First-principles data

[r2SCAN meta-GGA] cubic cobalt iridium oxide Co3IrO6 in Ia-3: ρ_calc = 7.68 g/cm3, cohesive energy Ec = 4.90 eV per atom, Fermi-level density of states = 0.324 per eV per atom
[r2SCAN+rVV10] monoclinic WSi2O7 in P21: ΔHf = -2.75 eV per atom
[r2SCAN meta-GGA] cubic Sc-Ru-Ga compound ScRuGa2 in Fm-3m: V/N = 15.3 Å^3/atom
[r2SCAN+DMFT at 600 K with a fixed double counting] cubic Ta-Nb-Mn-Sn compound TaNb7Mn16Sn8 in Fm-3m, double counting: fixed, bands: r2scan, kelvin: 600: magnetic-ion character at the poorer band edge in DMFT, set to 0 if gapless or if a wide band determines the gap = 0.00 %
[HSE06 hybrid DFT] AlN in Pa-3: calculated lowest direct bandgap = 3.56 eV [measured: AlN (F-43m): smallest direct gap = 5.93 eV (film, spectroscopic ellipsometry)]
[r2SCAN+rVV10] monoclinic PtVSbS6 in C2/m: ΔHf = -0.50 eV per atom
[r2SCAN meta-GGA] trigonal cesium zirconium fluoride CsZr3F13 (20-21) surface in P-3m1 (remark: perhaps lowered by a distortion): surface energy σ = 0.26 J/m2
[r2SCAN+rVV10] monoclinic cobalt gallium niobium sulfide CoGaNbS4 in Pm: V/N = 19.1 Å^3/atom
[r2SCAN meta-GGA] orthorhombic cobalt manganese silicide Co2MnSi (001) surface in Cmcm: surface energy σ = 2.34 J/m2
[r2SCAN+U] SrCo6O11 in P63/mmc: V/N = 9.6 Å^3/atom
[r2SCAN meta-GGA] orthorhombic MgB2O4 in Cmce: V/N = 7.8 Å^3/atom
[r2SCAN+rVV10] monoclinic SiAs2Se7 in P2/c: magnetization M = 0.00 μB/atom